Computed values

crystal, symmetry, case, expt., functional, remark, result
hcp zinc (0001), "P63/mmc, hexagonal", film 16.2 angstroms in thickness, -, revPBE, -, electronic density of states near the Fermi level (within about 0.2 eV) 0.202 states/eV per atom
Ni2CoS4, "Fddd, orthorhombic", "aluminum at the cobalt position (Al_Co), site fraction 1/4", -, DFT-PBEsol, -, electronic density of states near the Fermi level (within about 0.4 eV) 0.549 states/eV per atom
half-Heusler TiCoSb, F-43m, -, -, DFT-PBE, -, formation enthalpy -0.7 eV atom⁻¹
BAs (boron arsenide), "I-4m2, tetragonal", "neutral boron vacancy (V_B), -0.8% biaxial strain in the (001) plane, 32-atom supercell", -, DFT-PBE, "doubtful: the moment doesn't fit the electron count, so bands are partly filled on this k-mesh", net spin magnetisation per cell 1.37 μB; highest spin moment of any atom 0.097 μB
TiV3Mn4B4, Amm2, -, -, DFT-PBEsol, -, electronic density of states near the Fermi level (within about 0.4 eV) 0.854 states/eV per atom; spin polarization near E_F 2.66 %; highest spin moment of any atom 0.416 μB
NaYS2 (sodium yttrium sulfide), "R-3m, rhombohedral", "(11-20) slab, film 8.0 angstroms in thickness", -, DFT-PBE, -, γ_surf 0.8 J/m^2
ZnMgO2 (11-20), "P3m1, trigonal", film 4.9 angstroms in thickness, -, DFT (LDA), doubtful: it includes the strain energy of another functional's geometry, γ_surf 1.4 J/m^2
spinel CdIn2O4, Fd-3m, "neutral O vacancy, 28-atom cell", -, RPBE, -, calculated energy gap between occupied and unoccupied states 0.184 eV
clinoenstatite-type magnesium metagermanate (001), -, film 10.2 angstroms in thickness, "bulk MgGeO3 (Pbca): optical gap = 5.68 eV (polycrystal, 295 K, diffuse reflectance)", DFT-r2SCAN, -, calculated E_g (direct) 3.309 eV
ZnO, I4/mmm, "neutral O vacancy, under -0.8% of biaxial strain in the (001) plane, 32-atom cell", -, DFT-PBEsol, -, average outward relaxation of the first-neighbor shell around the defect -0.076 Å; max. displacement of host atoms 0.084 Å
ZnHgTe2 (11-20), "P3m1, trigonal", film 9.0 angstroms in thickness, -, DFT-PBE, -, ionization potential (IP) 5.2 eV
Al4GaInN6, "Cm, monoclinic", -, -, DFT-PBEsol, -, formation enthalpy -1.1 eV atom⁻¹
In2PSb (11-20), "R3m, rhombohedral", film 6.7 angstroms in thickness, -, DFT (LDA), -, ionization potential (IP) 4.9 eV
zincblende indium bismuthide (110), -, film 4.8 angstroms in thickness, -, DFT-PBE, doubtful: it includes the strain energy of another functional's geometry, γ_surf 0.2 J/m^2
NaZnAs, P4/nmm, "Ga substituting for Zn, 1 in 8", -, DFT-PBEsol, -, calculated energy gap between occupied and unoccupied states 0.000 eV
ScKSTe (11-20), "R3m, rhombohedral", film 8.1 angstroms in thickness, -, DFT-PBEsol, -, ionization potential (IP) 4.5 eV
monoclinic cesium hydrogen sulfate, -, "fluorine at the oxygen position (F_O) (site 3 of 4), site fraction 1/16", -, SevenNet-0 (machine-learned potential), -, substitution energy 0.4 eV
Hf2CN (010), "Pmmn, orthorhombic", film 4.6 angstroms in thickness, -, MACE-MPA-0 (machine-learned potential), -, γ_surf 1.8 J/m^2
Sn3HfTe8, -, 2D slab, -, DFT-r2SCAN, -, electronic density of states near the Fermi level (within about 0.4 eV) 0.399 states/eV per atom
gray tin (tin), -, "(111) slab, d_slab = 3.8 Å, hydrogen termination", -, revPBE+D3(BJ), -, ionization potential (IP) 4.9 eV
AlGaMgO4, "Imma, orthorhombic", "neutral aluminum vacancy (V_Al), 28-site supercell", -, DFT-PBE, -, net spin magnetisation per cell 3 μB; highest spin moment of any atom 0.392 μB
Ni3Pd, "P21/m, monoclinic", -, -, DFT-PBEsol, -, shortest interatomic contact 2.431 Å
MoWSe4, -, 2D slab, -, optB88-vdW, -, formation enthalpy -0.4 eV atom⁻¹
LiCaH3, Pm-3m, -, -, DFT (LDA), -, calculated VBM–CBM gap 0.9 eV
Ba2N (dibarium nitride), "R-3m, rhombohedral", "(11-20) slab, film 7.9 angstroms in thickness", -, DFT-PBEsol, -, work function 2.0 eV
CuPt-type Ga2AsSb (11-20), -, film 10.4 angstroms in thickness, -, PBE+D3(BJ), doubtful: it includes the strain energy of another functional's geometry, γ_surf 0.7 J/m^2
Bi4Sb2Te6S3, -, 2D slab, -, DFT-PBEsol, -, formation enthalpy -0.2 eV atom⁻¹
rammelsbergite (nickel diarsenide), "Pnnm, orthorhombic", "(001) slab, film 8.8 angstroms in thickness", -, DFT-PBEsol, -, mean distance to the closest neighbouring atom 2.277 Å; slab thickness between the outermost nuclei 6.927 Å; shortest interatomic contact 2.244 Å
InLi3 (110), "Fm-3m, cubic", film 7.0 angstroms in thickness, -, DFT-PBEsol, doubtful, electronic density of states near the Fermi level (within about 0.2 eV) 0.420 states/eV per atom
In3P2As, P3m1, "Ru substituting for In (next to 1 As and 3 P), 1 in 12", -, DFT (LDA), doubtful: it includes the strain energy of another functional's geometry, substitution energy 1.7 eV
AgCa3, "Pm-3m, cubic", -, -, PW91, -, calculated VBM–CBM gap 0.0 eV
Hg2ZnMg3O6, "C2, monoclinic", -, -, DFT-PBEsol, -, formation enthalpy -1.6 eV atom⁻¹